{"formula": "zinc-blende SiGe", "sg": "#216", "case": "biaxial ε∥ = -1.5%, (001) plane", "xc": "GGA-PBE", "average volume per atom [Å^3/atom]": 22}
{"formula": "tungstenite (tungsten disulphide)", "sg": "#194", "experiment": "volume 17.68 Å³/atom (diffraction)", "xc": "optB88-vdW", "average volume per atom [Å^3/atom]": 18}